Calculated properties

crystal & symmetry & case & theory & remark & computed band gap [eV] & experimental value \\
\hline
copper nitride (Cu$_3$N) & Pm-3m, cubic & - & DFT-PBEsol & doubtful: the gap is so narrow that the bands may be crossed or inverted & 0.08 & band gap 1.75 eV \\
Fr2AsOF5 & I4mm & -2.4% uniaxial strain along [110], other dimensions held & HISS & - & 6.13 & - \\
Cd$_3$Hg$_3$Se$_2$Te$_4$ & Cm, monoclinic & - & DFT-r2SCAN & - & 0.20 & - \\
GdFeO3-type SRO & - & - & DFT-HSE06 & - & 0.00 & band gap 0 eV (a metal, no gap) \\
Ni$_2$CoGaO$_6$ & R3, rhombohedral & +2% (0001) biaxial strain & DFT-HSE06 & - & 1.74 & - \\
Ni$_3$InSnS$_2$ & R-3m, rhombohedral & - & HISS & - & 0.00 & - \\
Mn$_6$CAs$_2$ & P-31m, trigonal & at p = 10 GPa & PBEsol+DMFT & - & 0.00 & - \\
Ru4Si3Ge & R3 & +2.4% uniaxial strain along [1-100], other dimensions held & DFT-HSE06 & - & 0.64 & - \\